Calculated properties

We ran DFT (PBE) on the (100) surface of Hg2MgSTe2 in Imm2 (8.9 Å film) and found that its E_vac − E_CBM is 4.6 eV. When the (110) surface of KBiS2 in P4/mmm (11.8 Å film) is calculated with DFT (PBEsol), the E_vac − E_CBM is 4.2 eV. We ran PBE+D3 on a (11-20)-oriented surface of AlGa2P3 in P3m1 (3.8 Å thick film) and found that its E_vac − E_CBM is 3.8 eV. When the (100) surface of Na5Cl3Br2 in C2/m (4.5 Å film) is calculated with BLYP, the E_vac − E_CBM is 1.0 eV. When a (11-20)-oriented surface of cadmoselite (CdSe) (10.8 Å thick film) is calculated with PBE+D4, the E_vac − E_CBM is 4.4 eV. Experiment gives CdSe (hexagonal, P63mc) an electron affinity of 4.95 eV. When a (11-20)-oriented surface of AgNaClBr in R3m (8.3 Å thick film) is calculated with HSE06 hybrid DFT, the E_vac − E_CBM is 2.9 eV. We ran r2SCAN meta-GGA on a (11-20)-oriented surface of Zn2SSe in P3m1 (7.9 Å thick film) and found that its E_vac − E_CBM is 3.5 eV. We ran PBE+D3(BJ) on a two-dimensional crystal of rhombohedral BiI3 (2-layer stack) and found that its E_vac − E_CBM is 3.9 eV. When a (1 1 0)-oriented surface of LiAsSe2 in C2/m (5.4 Å thick film) is calculated with r2SCAN meta-GGA, the E_vac − E_CBM is 4.6 eV. We ran r2SCAN meta-GGA on a two-dimensional crystal of PbBr2 in P-3m1 (1L) and found that its E_vac − E_CBM is 4.1 eV. We ran DFT (PBE) on a (11-20)-oriented surface of GaAl2P2As in P3m1 (5.9 Å thick film) and found that its E_vac − E_CBM is 5.0 eV. When a (11-20)-oriented surface of Al2NP in P3m1 (5.2 Å thick film) is calculated with DFT (PBE), the E_vac − E_CBM is 4.0 eV. We ran optB88-vdW on the (001) surface of KVSe2 in C2/c (5.2 Å film) and found that its E_vac − E_CBM is 3.8 eV. We ran DFT (PBEsol) on the (001) surface of scheelite-type SrMoO4 in I41/a (6.1 Å film) and found that its E_vac − E_CBM is 3.3 eV. We ran DFT (PBEsol) on a (0 1 0)-oriented surface of Cd4BeSe2Te3 in Cm (4.3 Å thick film) and found that its E_vac − E_CBM is 3.5 eV. When a (11-20)-oriented surface of Mg2AsI in R3m (11.0 Å thick film) is calculated with PBE+D3(BJ), the E_vac − E_CBM is 3.8 eV. We ran HSE06@PBE on a sheet of WSeTe in P-3m1 (3 layers) (remark: doubtful) and found that its E_vac − E_CBM is 3.4 eV. We ran DFT (PBEsol) on a (10-10)-oriented surface of wurtzite AlN in P63mc (8.1 Å thick film) and found that its E_vac − E_CBM is 3.2 eV. In experiments on AlN (P63mc), the electron affinity is 1.9 eV. When a (0 0 1)-oriented surface of SnSi2O6 in C2/c (10.2 Å thick film) is calculated with DFT (PBEsol), the E_vac − E_CBM is 5.9 eV. When a (11-20)-oriented surface of In3AsSb2 in P3m1 (4.5 Å thick film) is calculated with DFT-LDA, the E_vac − E_CBM is 3.8 eV. We ran DFT (PBE) on the (100) surface of β-Ga2O3 in C2/m (12.1 Å film) and found that its E_vac − E_CBM is 5.0 eV. Experiment gives the (100) surface of Ga2O3 (C2/m) an electron affinity of 4 eV (single crystal, (100) face, photoemission spectroscopy). When a (0 1 0)-oriented surface of BaNCSCl in P21/m (9.2 Å thick film) is calculated with DFT (PBEsol), the E_vac − E_CBM is 1.8 eV. When a (1 0 0)-oriented surface of HfSrO3 in Pnma (5.8 Å thick film) is calculated with r2SCAN+D3(BJ)-ATM, the E_vac − E_CBM is 1.4 eV. We ran r2SCAN meta-GGA on a two-dimensional crystal of WSeS (remark: doubtful) and found that its E_vac − E_CBM is 3.5 eV.